{"formula": "MoTaZr6Pb8O24", "sg": "R3", "xc": "r2SCAN", "remark": "the magnetic order is undecided", "max. atomic moment [μB]": 1.62, "magnetization [T]": 0.06}
{"formula": "Sn3Ta7O20", "sg": "C2/c", "xc": "r2SCAN", "max. atomic moment [μB]": 0.21, "magnetization [T]": 0.03, "magnitude of the spin polarization at the Fermi level [%]": 34}
{"formula": "MoScO2", "sg": "C2/c", "xc": "r2SCAN+U", "max. atomic moment [μB]": 2.13, "magnetization [T]": 0.00, "E(lowest non-FM order) − E(FM) [meV per magnetic atom]": -567}
{"formula": "Ni(NO3)2", "sg": "P3221", "xc": "r2SCAN+U+rVV10", "max. atomic moment [μB]": 1.69, "magnetization [T]": 0.00, "E(lowest non-FM order) − E(FM) [meV per magnetic atom]": -8}
{"formula": "Ti2MnO6", "sg": "Pbcn", "xc": "r2SCAN+U", "remark": "the magnetic order is undecided", "max. atomic moment [μB]": 2.59, "magnetization [T]": 0.39, "E(lowest non-FM order) − E(FM) [meV per magnetic atom]": 0.0}
{"formula": "Pd29Se4", "sg": "P4mm", "xc": "r2SCAN+rVV10", "remark": "the magnetic order is undecided", "max. atomic moment [μB]": 0.46, "magnetization [T]": 0.16, "magnitude of the spin polarization at the Fermi level [%]": 53, "E(lowest non-FM order) − E(FM) [meV per magnetic atom]": 0.0}
{"formula": "Ga3Co4Ni4O16", "sg": "P-4m2", "xc": "r2SCAN", "max. atomic moment [μB]": 1.18, "magnetization [T]": 0.00, "magnitude of the spin polarization at the Fermi level [%]": 0.00, "E(lowest non-FM order) − E(FM) [meV per magnetic atom]": -5}
{"formula": "InPd4Mn", "sg": "Cmcm", "xc": "r2SCAN", "max. atomic moment [μB]": 4.18, "magnetization [T]": 0.00, "magnitude of the spin polarization at the Fermi level [%]": 0.00, "E(lowest non-FM order) − E(FM) [meV per magnetic atom]": -18}
{"formula": "NiRh3", "sg": "Pm-3m", "xc": "r2SCAN", "max. atomic moment [μB]": 1.04, "magnetization [T]": 0.59, "magnitude of the spin polarization at the Fermi level [%]": 34, "E(lowest non-FM order) − E(FM) [meV per magnetic atom]": 46}
{"formula": "NaGdZn6Ni12O32", "sg": "Cm", "xc": "r2SCAN+U", "remark": "the magnetic order is undecided", "max. atomic moment [μB]": 6.77}
{"formula": "Co2TiScSi2", "sg": "P21/c", "xc": "r2SCAN", "max. atomic moment [μB]": 0.80, "magnetization [T]": 0.00, "magnitude of the spin polarization at the Fermi level [%]": 0.00, "E(lowest non-FM order) − E(FM) [meV per magnetic atom]": -16}
{"formula": "Lu2Gd2BaRb3O7N", "sg": "Cm", "xc": "r2SCAN+rVV10", "max. atomic moment [μB]": 6.85, "magnetization [T]": 0.00, "E(lowest non-FM order) − E(FM) [meV per magnetic atom]": -2}
{"formula": "Au2Pd2Ni", "sg": "I4/mmm", "xc": "r2SCAN+rVV10", "max. atomic moment [μB]": 1.10, "magnetization [T]": 0.00, "magnitude of the spin polarization at the Fermi level [%]": 0.00, "E(lowest non-FM order) − E(FM) [meV per magnetic atom]": -8}
{"formula": "tetragonal spinel Cr2CuO4", "expt.": "ordered moment 2.61 μB (for Cr, the total of its ferrimagnetic and antiferromagnetic components, at 2 K, by neutron diffraction, on a powder), saturation moment per atom 0.071 μB (tetragonally distorted normal spinel)", "xc": "r2SCAN+U", "max. atomic moment [μB]": 2.42, "magnetization [T]": 0.82, "E(lowest non-FM order) − E(FM) [meV per magnetic atom]": -90}
{"formula": "PbPt24Ni6Ho", "sg": "Pm", "xc": "r2SCAN", "remark": "4f moments left out", "max. atomic moment [μB]": 1.10, "magnetization [T]": 0.25, "magnitude of the spin polarization at the Fermi level [%]": 22, "E(lowest non-FM order) − E(FM) [meV per magnetic atom]": 9}
{"formula": "spinel GaV2O4", "sg": "Fd-3m", "xc": "PBEsol", "max. atomic moment [μB]": 1.56, "magnetization [T]": 0.00, "magnitude of the spin polarization at the Fermi level [%]": 0.00, "E(lowest non-FM order) − E(FM) [meV per magnetic atom]": -221}
{"formula": "Ti16GdNaGe14O48", "sg": "P1", "xc": "r2SCAN+U+rVV10", "remark": "the magnetic order is undecided", "max. atomic moment [μB]": 6.85, "magnetization [T]": 0.08, "E(lowest non-FM order) − E(FM) [meV per magnetic atom]": 0.0}
{"formula": "Ni6Zr3Si2", "sg": "Im-3m", "xc": "r2SCAN", "remark": "the magnetic order is undecided", "max. atomic moment [μB]": 0.14, "magnetization [T]": 0.07, "magnitude of the spin polarization at the Fermi level [%]": 35, "E(lowest non-FM order) − E(FM) [meV per magnetic atom]": 2}
{"formula": "Bi23Cu8CmO48", "sg": "C2", "xc": "r2SCAN+U", "remark": "the magnetic order is undecided", "max. atomic moment [μB]": 6.36, "magnetization [T]": 0.07, "E(lowest non-FM order) − E(FM) [meV per magnetic atom]": 0.0}
{"formula": "Sr4La2Bi2Mg3NiTa2Sb2O24", "sg": "P-1", "xc": "r2SCANh", "remark": "the magnetic order is undecided", "max. atomic moment [μB]": 1.71, "magnetization [T]": 0.05, "E(lowest non-FM order) − E(FM) [meV per magnetic atom]": 0.0}
{"formula": "SrCaCrF7", "sg": "Pnma", "xc": "r2SCAN+U", "remark": "the magnetic order is undecided", "max. atomic moment [μB]": 2.38, "magnetization [T]": 0.25, "E(lowest non-FM order) − E(FM) [meV per magnetic atom]": 0.0}
{"formula": "NiAgF3", "sg": "Pnma", "xc": "r2SCAN", "max. atomic moment [μB]": 1.69, "magnetization [T]": 0.00, "E(lowest non-FM order) − E(FM) [meV per magnetic atom]": -80}
{"formula": "MoAs23Te12Se24", "sg": "Pm", "xc": "r2SCAN+rVV10", "max. atomic moment [μB]": 1.97, "magnetization [T]": 0.00, "E(lowest non-FM order) − E(FM) [meV per magnetic atom]": -5}
{"formula": "W3Bi17O34", "sg": "P1", "xc": "r2SCAN+U", "remark": "the magnetic order is undecided", "max. atomic moment [μB]": 0.35, "magnetization [T]": 0.01, "E(lowest non-FM order) − E(FM) [meV per magnetic atom]": 0.0}